| Crystal | Symmetry | System | Functional | Remark | Result | experiment |
|---|---|---|---|---|---|---|
| MgWO₄ | I4₁/a | - | PET-OMat-S (machine-learned potential) | without LO-TO splitting | highest zone-center phonon frequency 839 cm⁻¹ | MgWO4 (P2/c): highest zone-centre phonon = 917 cm⁻¹ (Raman spectroscopy) |
| YPdAl5 | P4/mmm | - | DFT-HSE06 | - | density of states within about 0.2 eV of the Fermi level 0.269 states/eV per atom; shear modulus (Hill average) 66.25 GPa; Young's modulus (Hill average) 161.4 GPa; elastic constant C11 203.8 GPa; elastic constant C12 21.06 GPa; elastic constant C13 51.66 GPa | - |
| NaMn₃O₆ | C2/m | - | DFT-r2SCAN | - | largest spin moment on one atom 2.559 μB | - |
| V2Mo3 | R-3m | - | MACE-MPA-0 (machine-learned potential) | - | formation energy -0.13 eV per atom | - |
| Zr₃GeO₈ | I-42m | +1.6% uniaxial strain along [001], other dimensions held | DFT-r2SCAN | - | computed smallest direct gap 4.748 eV | - |
| YRu | P63/mmc | - | vdW-DF3-opt1 | - | density of states within about 0.2 eV of the Fermi level 0.430 states/eV per atom; mean Fermi velocity 6.446 10⁵ m/s | - |
| Ta4VFe5 | P4/mmm | - | DFT-r2SCAN | doubtful | density of states within about 0.2 eV of the Fermi level 0.676 states/eV per atom; spin polarisation near the Fermi level 47.76 %; largest spin moment on one atom 2.119 μB | - |
| tetrataenite (NiFe) | - | +1.12% shear strain between [100] and [001] | rev-vdW-DF2+SOC | - | density of states within about 0.2 eV of the Fermi level 0.645 states/eV per atom; largest spin moment on one atom 2.493 μB; largest orbital moment on one atom, in size 0.047 μB | unstrained Fe0.5Ni0.5 (alloy, Fm-3m): ordered moment = 2.6 μB (for Fe, neutron diffraction and magnetometry) |
| La₂NiO₄ | Cmce | - | DFT-r2SCAN | - | largest spin moment on one atom 1.668 μB | ordered moment = 1.7 μB (for Ni, roughly, by neutron diffraction) |
| Ti₂Mn₄Al₃ | P-3m1 | - | DFT-PBEsol | - | formation energy -0.33 eV per atom | - |
| Zr2TiCo3Cu6 | Fmmm | +0.8% biaxial strain in the (001) plane | DFT-HSE06 | - | computed band gap 0.00 eV | - |
| Ge₃SeTe₂ | P3m1 | - | vdW-DF-C09 | - | shear modulus (Hill average) 35.07 GPa; Young's modulus (Hill average) 86.41 GPa; elastic constant C11 114.7 GPa; elastic constant C12 29.41 GPa; elastic constant C13 35.06 GPa | - |
| V₃Se | I-42m | +3% uniaxial strain along [001] | DFT-HSE06 | - | computed band gap 0.00 eV | - |
| Sc₅BiSe₄ | Immm | - | SevenNet-0 (machine-learned potential) | without LO-TO splitting | highest zone-center phonon frequency 242 cm⁻¹ | - |
| ScIn₂GaN₄ | Cmmm | - | DFT-PBEsol | - | volume 11.5 Å³ per atom | - |
| TaMoCo₅Ru | P4/mmm | - | MACE-MPA-0 (machine-learned potential) | - | elastic constant C44 152.1 GPa; Poisson's ratio (Hill average) 0.286; longitudinal speed of sound in a polycrystal 5.997 km/s; transverse speed of sound in a polycrystal 3.286 km/s; elastic Debye temperature 471.3 K | - |